Computed values

Q: What does HSE06 give for LuNbO4 [I41/amd]?
A: The theoretical electronic band gap is 5.74 eV.

Task: estimate the HSE06 with spin-orbit coupling result for orthorhombic PbF₂.
Answer: theoretical electronic band gap 5.11 eV
Experimentally, PbF2 (phase not stated) has a band gap of 5.8 eV (300 K).

Task: estimate the HSE06 result for Na₃Mg₆Al(PO₄)₆ [R3̄c, rhombohedral].
Answer: theoretical electronic band gap 6.93 eV

Q: What does HSE06 give for Be6Al6C3Se5S4 [P2]?
A: The theoretical electronic band gap is 2.62 eV.

Task: estimate the DD-r2SCANH with spin-orbit coupling result for FeSeS [P2₁/c, monoclinic].
Answer: theoretical electronic band gap 1.48 eV

Task: estimate the HSE06 result for HgCN₂ [P2₁/c, monoclinic].
Answer: theoretical electronic band gap 3.25 eV

Q: What does HSE06 give for PbGeTe2 [Pm]?
A: The theoretical electronic band gap is 0.92 eV.

Task: estimate the HSE06+D3 result for WMo2Se2S4 [R3m].
Answer: theoretical electronic band gap 1.10 eV

Task: estimate the r2SCAN result for AgZn₃ [Pm3̄m, cubic].
Answer: theoretical electronic band gap 0.00 eV
Experiment gives Ag0.25Zn0.75 (alloy, P63/mmc) a band gap of 0 eV (a metal, no gap).

Q: What does r2SCAN give for Al₂BC [P3m1, trigonal]?
A: The theoretical electronic band gap is 0.00 eV.

Q: What does HSE06 give for NaLiBeF4 [Pnma]?
A: The theoretical electronic band gap is 9.98 eV.

Task: estimate the HSE06 result for HgIn2S4 [Fd-3m].
Answer: theoretical electronic band gap 1.49 eV
Measurements on it find a band gap of 2.0 eV (spinel).

Task: estimate the DD-r2SCANH with spin-orbit coupling result for AgCl [P6₃/mmc, hexagonal].
Answer: theoretical electronic band gap 3.89 eV
As measured, AgCl (Fm-3m) has a band gap of 3.25 eV.

Task: estimate the G0W0 with spin-orbit coupling result for TlNbI₃Br₂Cl [Cc, monoclinic].
Answer: theoretical electronic band gap 1.49 eV

Task: estimate the DD-RSH-CAM with spin-orbit coupling result for Al₂Ti₂SnGeSiO₁₃ [P3, trigonal].
Answer: theoretical electronic band gap 6.64 eV

Q: What does r2SCAN give for Sc₂Mg₆N [P3̄m1, trigonal]?
A: The theoretical electronic band gap is 0.00 eV.